First-principles data

[DFT (PBEsol)] Al3SbAs2 in I-4m2: cell volume per atom = 25 Å3/atom
[SevenNet-l3i5+D3(BJ) (machine-learned potential)] HfZr₃S₈ in P4̄2m, #111: cell volume per atom = 21 Å3/atom
[GFN1-xTB (tight binding)] In3GaN4 in Pm, +2% uniaxial strain along [010]: cell volume per atom = 16 Å3/atom
[DFT (PBEsol)] hcp Hf in P6₃/mmc, #194: cell volume per atom = 22 Å3/atom [experiment: volume = 22.38 Å³/atom (diffraction)]